We ran r2SCAN0 on face-centered tetragonal In and found that its a-axis lattice constant is 3.270 angstrom and its lattice parameter c is 4.844 angstrom. In experiments on it, a = 3.252, c = 4.946 Å (tetragonal, 299 K). When cubic Na<sub>2</sub>S is calculated with HSE06+D3, the aggregate shear modulus is 20.7 GPa, the orientation-averaged Young's modulus is 52.2 GPa, the orientation-averaged Poisson's ratio is 0.257, the elastic modulus C<sub>11</sub> is 62.8 GPa, the elastic modulus C<sub>12</sub> is 22.3 GPa and the elastic modulus C<sub>13</sub> is 22.3 GPa. Experimentally, it has a C11 of 81.4 GPa (antifluorite) and a C12 of 33.4 GPa (antifluorite). When B2 CuSc is calculated with MS2, the formation energy per atom is -0.3 eV/atom. When Cu<sub>3</sub>SbSe<sub>3</sub> (No. 62) is calculated with DFT (PBEsol), the a-axis lattice constant is 7.946 angstrom, the unit cell dimension b is 10.508 angstrom and the lattice parameter c is 6.708 angstrom. As measured, it has a = 7.987, b = 10.614, c = 6.837 Å (diffraction, on the paper's own axes). When Si2ON2 (Cmc21) is calculated with r2SCAN meta-GGA, the formation energy per atom is -1.8 eV/atom. Experiment gives it a formation enthalpy of -887.5 kJ/mol (sinoite, 298.15 K). When AuCl<sub>3</sub> (No. 14) is calculated with optB86b-vdW, the a-axis lattice constant is 6.454 angstrom, the unit cell dimension b is 11.011 angstrom, the lattice parameter c is 6.410 angstrom and the angle between the a and c axes is 113.53 degrees. When AuCl3 (P21/c) is measured, a = 6.57, b = 11.04, c = 6.44 Å (X-ray cell quoted from Acta Cryst. 11, on the paper's own axes). When orthorhombic FeYO<sub>3</sub> is calculated with r2SCAN+D3 (remark: with HSE06's ε∞), the frequency of the highest optical mode at Γ with LO–TO splitting is 696 cm⁻¹. We ran B3LYP on WCl<sub>4</sub> (No. 12) and found that its net spin moment is 0.0 Bohr magnetons per atom. We ran B3LYP on rocksalt CrN (No. 225) and found that its Cr spin moment is 2.44 μB. In the lab, CrN (Fm-3m) shows an ordered moment of 2.4 μB (for Cr, in the orthorhombic phase below the Néel point, by neutron diffraction). When ReB<sub>4</sub> (No. 194) is calculated with B3LYP, the elastic modulus C<sub>33</sub> is 1025 GPa, the elastic modulus C<sub>44</sub> is 171 GPa and the elastic modulus C<sub>66</sub> is 239 GPa. When spinel ZnFe2O4 (Fd-3m) is calculated with r2SCAN meta-GGA, the calculated energy gap is 1.3 eV. When it is measured, the band gap is 1.88 eV. We ran PBE+D3 on Ca<sub>4</sub>LaO<sub>10</sub>B<sub>3</sub> (No. 8) and found that its aggregate shear modulus is 39.1 GPa, its orientation-averaged Young's modulus is 104 GPa, its orientation-averaged Poisson's ratio is 0.324, its elastic modulus C<sub>11</sub> is 152 GPa, its elastic modulus C<sub>12</sub> is 65.0 GPa and its elastic modulus C<sub>13</sub> is 80.8 GPa. When HgF (No. 139) is calculated with r2SCAN meta-GGA, the a-axis lattice constant is 3.660 angstrom and the lattice parameter c is 11.027 angstrom. When HgF (I4/mmm) is measured, a = 3.66, c = 10.9 Å (calomel type (D3_1)). When Hf5Sn3 (P63/mcm) is calculated with DFT (PBEsol), the a-axis lattice constant is 8.344 angstrom and the lattice parameter c is 5.652 angstrom. In the lab, it shows a = 8.366, c = 5.708 Å (powder X-ray diffraction). We ran PBE0 on NiPS<sub>3</sub> (No. 12) and found that its mean atomic volume is 21 A^3/atom. When heazlewoodite (Ni<sub>3</sub>S<sub>2</sub>) is calculated with DFT (PBE), the mean atomic volume is 14 A^3/atom. Experiment gives it a volume of 13.50 Å³/atom (diffraction). We ran DFT-LDA on α-Al<sub>2</sub>O<sub>3</sub> (No. 167) and found that its elastic modulus C<sub>33</sub> is 492 GPa, its elastic modulus C<sub>44</sub> is 152 GPa and its elastic modulus C<sub>66</sub> is 164 GPa. When it is measured, the C33 is 498 GPa (trigonal, single crystal, 298 K, adiabatic), the C44 is 147.4 GPa (sapphire, single crystal, 293 K, synthetic, ultrasonic) and the C66 is 168 GPa (corundum, single crystal, adiabatic). When CdTmCsTe<sub>3</sub> (No. 63) is calculated with RPBE, the a-axis lattice constant is 4.594 angstrom, the unit cell dimension b is 18.003 angstrom and the lattice parameter c is 12.028 angstrom. In the lab, it shows a = 4.457, b = 16.824, c = 11.696 Å (293 K, diffraction, on the paper's own axes). When Ba3Sr2Ti5O15 (C2/m) is calculated with HSEsol, the mean atomic volume is 12 A^3/atom. When Sn<sub>7</sub>Ru<sub>3</sub> (No. 229) is calculated with r2SCAN meta-GGA, the a-axis lattice constant is 9.402 angstrom. In experiments on Sn7Ru3 (Im-3m), a = 9.35 Å (D8f). We ran r2SCAN0 on SnGa<sub>4</sub>Se<sub>7</sub> (No. 7) and found that its a-axis lattice constant is 7.621 angstrom, its unit cell dimension b is 6.721 angstrom, its lattice parameter c is 13.109 angstrom and its angle between the a and c axes is 106.36 degrees. In experiments on it, a = 7.577, b = 6.666, c = 13.023 Å (293 K, X-ray diffraction, on the paper's own axes). We ran r2SCAN meta-GGA on L12-ordered Pt<sub>3</sub>Cr and found that its cohesive energy per atom is 5.45 eV/atom. When Li<sub>2</sub>GeO<sub>3</sub> (No. 36) is calculated with PBE0, the mean atomic volume is 11 A^3/atom. In the lab, it shows a volume of 10.66 Å³/atom (diffraction). We ran AM05 on berthierite (FeSb<sub>2</sub>S<sub>4</sub>) (No. 62) and found that its a-axis lattice constant is 11.040 angstrom, its unit cell dimension b is 3.584 angstrom and its lattice parameter c is 13.458 angstrom. Measurements on it find a = 11.385, b = 3.765, c = 14.147 Å (orthorhombic berthierite, Pnma setting, powder XRD, on the paper's own axes).